Simulation summary

## GaInScLu₂N₅ (space group Imm2)
r²SCAN results
highest zone-centre vibration of the computed cell: 641.6 cm⁻¹

## RuYRbH₆ (space group F4̄3m), in the unit cell of KYRuH₆
N12 results
static permittivity: 23.1

## CaAl2Se4 (space group I422)
PBEsol results
mean electron mass: 0.37 m_e

## In₃CdBa (space group I4̄m2), uniaxial strain ε = -1% along [100]
PET-MAD-S 1.6 (machine-learned potential) results
energy relative to the unstrained cell: 0.550 meV/atom
uniaxial stress, positive in tension: -0.570 GPa

## Cu₄PtCa (space group P6̄m2)
r²SCAN results
phonon-limited resistivity at 300 K: 8.6 μΩ cm

## SbPO₂F₆ (space group P1̄)
LDA results
calculated band gap: 4.66 eV

## ZnAgAuHf (space group F4̄3m)
PET-OMat-S (machine-learned potential) results
energy of formation: -0.27 eV/atom

## Re7Os (space group P-6m2)
r²SCAN results
volume: 14.6 Å³/atom

## ZrMgSe₂ (space group P6₃/mmc)
revTPSS results
calculated smallest direct gap: 0.935 eV

## L10 CuAu (space group P4/mmm), -2.4% strain along the [001] axis, no transverse cell relaxation
HSE06 results
remark: doubtful
mean Fermi velocity: 12.65 10⁵ m/s

## PtF₂Br₂ (space group Cmmm)
HSE06+D3(BJ) results
energy of formation: -0.95 eV/atom

## Sc₃GeSe₂ (space group Immm), uniaxial strain ε = -3% along [100]
HSE12 results
density of states within about 0.2 eV of the Fermi level: 0.239 states/eV per atom
energy relative to the unstrained cell: 7.979 meV/atom
uniaxial stress, positive in tension: -4.109 GPa

## Sr₂Si₃Al₅ (space group P4̄m2), in the unit cell of Sr₂Ga₃Al₅
WC results
remark: doubtful
density of states within about 0.2 eV of the Fermi level: 0.389 states/eV per atom

## AuKH₂ (space group R3̄m)
LDA results
remark: doubtful: it relaxed to a cell whose proportions differ from the given one's by over 8%
volume: 18.1 Å³/atom

## hexagonal zinc selenide, +1% strain along the [112̄0] axis, no transverse cell relaxation
HSE06 results
calculated smallest direct gap: 2.409 eV
observed: unstrained ZnSe (wurtzite, P63mc): band gap 2.79 eV (0 K)

## Ru₅NiPt₂ (space group I4/mmm), in the unit cell of Co₂NiRu₅
PBEsol results
remark: without LO-TO splitting
top optical phonon: 284 cm-1

## SnHgCuNaS₄ (space group I4̄)
AM05 results
remark: doubtful: the gap is so narrow that the bands may be inverted
hole mass (harmonic mean over directions): 0.248 m_e

## HfS₂BrCl (space group P1)
r²SCAN results
remark: doubtful: it includes the strain energy of another functional's geometry
energy of formation: -1.51 eV/atom

## ScSrBa₂ (space group P4mm)
PET-MAD-S 1.6 (machine-learned potential) results
volume: 47.8 Å³/atom

## MgZn6Se6Te (space group R3m)
r²SCAN results
calculated smallest direct gap: 0.859 eV

## W2CSi (space group Pmm2)
PET-MAD-S 1.6 (machine-learned potential) results
remark: without LO-TO splitting
top optical phonon: 607 cm-1

## HgMg₄S₅ (space group R3m)
r²SCAN results
remark: doubtful
lattice thermal conductivity along the c axis at 300 K: 0.955 W/(m K)

## PdZrGeSi (space group Pmn2₁)
r²SCAN results
energy of formation: -0.57 eV/atom

## rutile TiO2 (space group P42/mnm), +1.8% shear strain between [110] and [001]
r²SCAN results
remark: without LO-TO splitting
top optical phonon: 812 cm-1
observed: unstrained TiO2 (rutile, P42/mnm): highest zone-centre phonon 826 cm⁻¹ (B2g, highest Raman-active mode)

## vacancy-ordered double perovskite rubidium hexachlorotitanate
r²SCAN results
volume: 27.6 Å³/atom
observed: volume 27.13 Å³/atom (diffraction)

## La₃Sr₂BaN₃O₃ (space group Cm)
SOGGA11 results
remark: doubtful: it includes the strain energy of another functional's geometry
energy of mixing from BaLaNO and SrLaNO in the R3m structure: 1.183 meV/atom

## Nb₂Ba₂O₇ (space group C2/m), uniaxial strain ε = +1.5% along [010]
GW (G0W0@PBEsol) results
calculated band gap: 5.75 eV

## CdLu2SiO6 (space group R-3)
SevenNet-l3i5 (machine-learned potential) results
shear modulus (Hill average): 56.01 GPa
Young's modulus (Hill average): 147.3 GPa
elastic constant C11: 268.3 GPa
elastic constant C12: 136.0 GPa
elastic constant C13: 54.93 GPa
elastic constant C33: 201.5 GPa

## NbHfPb₂O₆ (space group R3m)
SevenNet-l3i5 (machine-learned potential) results
energy of formation: -2.22 eV/atom

## In3GaAl2N6 (space group P3m1), -2.4% biaxial strain in the (0001) plane
HSE06 results
calculated smallest direct gap: 1.480 eV
energy relative to the unstrained cell: 16.32 meV/atom
mean in-plane stress, positive in tension: -8.654 GPa

## La₂TeH₄ (space group R3̄m)
optB86b-vdW+SOC results
remark: doubtful
mean electron mass: 0.77 m_e

## MgK₂H₃F (space group Immm), external pressure of 4.5 GPa
DD-PBE0 results
calculated band gap: 6.57 eV